Pd2Si (P-62m) | DFT-LDA | density of states within about 0.4 eV of the Fermi level 0.214 states/eV per atom
Ta2WSi6 (C222), (001) surface, 13.1 Å film | MACE-MPA-0 (machine-learned potential) | surface energy 2.05 J/m2
ordered Ba0.5Sr0.5CaNCl (R3m), substitutional S on the Cl site (S_Cl) (next to 3 Ca and 3 Sr), 1 out of 8 | DFT (PBE) | net spin moment of the cell 1 μB | largest spin moment on one atom 0.285 μB
In3PAsSb(010) (Cm), film thickness 4.4 Å | DFT (r2SCAN) | ionization energy 5.29 eV
GaNb4Se8 (F-43m) | DFT (PBEsol) | lattice constant a 10.36 Å; vs experiment: a = 10.44 Å (powder, 300 K, X-ray diffraction)
YAl2N3 (P21/m), (100) surface, 16.7 Å film | SevenNet-l3i5+D3(BJ) (machine-learned potential) | surface energy 3.18 J/m2
InAlN2 (P3m1), Pb substituting for In (site 3 of 3), 1 in 9 | DFT-LDA | theoretical gap between filled and empty levels 0.000 eV
ordered PtSi0.25Ge0.75 (Pm) | DFT (PBEsol) | formation energy -0.56 eV/atom
ordered Hf0.25Zr0.75N (Imm2) | PET-OMat-S (machine-learned potential) | formation energy -1.77 eV/atom
SnGeSiN4 (Cm), neutral vacancy on the Ge sublattice (V_Ge) (6-fold site), 28-atom cell, chemical potentials of the pure elements | TPSS (remark: doubtful: it includes the strain energy of another functional's geometry) | formation energy 6.50 eV
ordered W0.5Mo0.5Se1.75Te0.25 (Pm), nanosheet, 1L | DFT-LDA (remark: doubtful) | ionization energy 5.50 eV
1T-SnSSe, nanosheet, 1L | PBE0@PBE (remark: doubtful) | ionization energy 7.23 eV
Si8GeC3 (Pm) | GFN1-xTB (tight binding) (remark: doubtful: the cell and its end members may not have kept one structure) | energy of mixing from Si2C and Si2Ge in the Pm structure -49.48 meV/atom
Zr2PtNiSn2(11-20) (R3m), film thickness 4.4 Å | DFT (PBE) | ionization energy 4.13 eV
ordered Sn0.25Si0.75C(11-20) (P3m1), film thickness 8.1 Å | PBE+D3 (remark: doubtful: it includes the strain energy of another functional's geometry) | surface energy 2.19 J/m2
ordered In0.5Al0.5Sb(11-20) (R3m), film thickness 4.5 Å | DFT (PBEsol) | ionization energy 4.99 eV
AlNbN2(11-20) (R-3m), film thickness 5.7 Å | DFT (PBE) (remark: doubtful: it includes the strain energy of another functional's geometry) | surface energy 2.72 J/m2
chalcopyrite BeSnAs2 (I-42d), (110) surface, 4.0 Å film | r2SCAN+rVV10 (remark: doubtful: it includes the strain energy of another functional's geometry) | surface energy 0.80 J/m2
Li3LaCSe (Cm), substitutional P on the Se site (P_Se), 1 out of 4 | PBE+D3(BJ) (remark: doubtful) | net spin moment of the cell 0.281 μB | largest spin moment on one atom 0.056 μB
CoCu2 (C2/m) | PET-OMat-S (machine-learned potential) | formation energy 0.12 eV/atom
ordered Hf0.6Zr0.4 (C2/m) | DFT (PBE) | lattice constant a 19.59 Å | lattice constant b 3.223 Å | lattice constant c 7.542 Å | density 10.42 g/cm³ | mean distance to the nearest neighbour 3.141 Å | β of the conventional cell 106.0 °
ordered Mg0.375Zn0.625O (Amm2), substitutional Ni on the Zn site (Ni_Zn) (site 1 of 3), 20% Ni-doped | mBJ | net spin moment of the cell 2 μB | largest spin moment on one atom 1.805 μB
chromium sulfur bromide (Pmmn), nanosheet, 1L | rev-vdW-DF2 | electron affinity 5.50 eV
La3PTe2(110) (I4/mmm), film thickness 9.5 Å | DFT (r2SCAN) (remark: doubtful) | density of states at the Fermi level 0.339 states/eV per atom